Simulation summary

Within MACE-MPA-0 (machine-learned potential), monoclinic LuScTa2O8 [C2] is found to have an isotropic shear modulus μ (Hill approximation) of 63.43 GPa, an isotropic Young's modulus in the Voigt–Reuss–Hill (VRH) scheme of 168.3 GPa, a Voigt-Reuss-Hill Poisson ratio ν_VRH of 0.327, an isotropic aggregate VP of 5.410 km s⁻¹, a transverse sound velocity vt of the polycrystalline aggregate of 2.746 km s⁻¹ and a Debye temperature ΘD from the average sound velocity of 403.9 K.
delta-Pd2Al3 [P-3m1] was studied in EAM (force field), where its atomic volume equals 18 Å3/atom.
orthorhombic Ga2NSb [Pmc21] was studied in PET-OMat-S (machine-learned potential) (remark: without LO-TO splitting), where its highest optical phonon frequency at Γ equals 499 cm-1.
hexagonal dihafnium sulfide [P63/mmc] (ε_[11-20] = +1.2%, uniaxial) was studied in PBEsol, where its total energy per atom referenced to zero strain equals 1.187 meV per atom and its uniaxial tensile stress (negative in compression) equals 1.808 GPa.
Within MACE-MPA-0 (machine-learned potential), VNbWP3 [R3] is found to have an ω_max(Γ) of the simulation cell of 381.2 cm-1.
Within SCAN, Sr2ZrAlO6 [Fm-3m] is found to have a DOS near EF (about ±0.2 eV) of 0.455 states/eV per atom.
orthorhombic magnesium ditelluride [Pnnm] was studied in PET-OMAD-S (machine-learned potential), where its atomic volume equals 30 Å3/atom. Experiment gives MgTe2 (Pa-3) a volume of 28.89 Å³/atom (diffraction).
Within vdW-DF-cx, orthorhombic Pb2GeSi7 [Imm2] (remark: doubtful: it includes the strain energy of another functional's geometry) is found to have a ΔEf of 0.3 eV per atom.
Within AM05, cubic In8P7As [F-43m] is found to have a hole effective mass mh* harmonically averaged over directions of 0.092 m_e.
Within PET-OMat-S (machine-learned potential), MgAgAs-type TiPtGe is found to have an atomic volume of 18 Å3/atom.
tetragonal Mg3Sc4Zr [P4/mmm] was studied in PBEsol, where its DOS near EF (about ±0.2 eV) equals 1.208 states/eV per atom, its isotropic shear modulus μ (Hill approximation) equals 29.11 GPa, its isotropic Young's modulus in the Voigt–Reuss–Hill (VRH) scheme equals 74.17 GPa, its elastic stiffness constant C11 equals 99.45 GPa, its elastic stiffness constant C12 equals 18.67 GPa and its elastic stiffness constant C13 equals 48.10 GPa.
Within r2SCAN, tetragonal Sc8In [I4/mmm] is found to have a ΔEf of -0.1 eV per atom.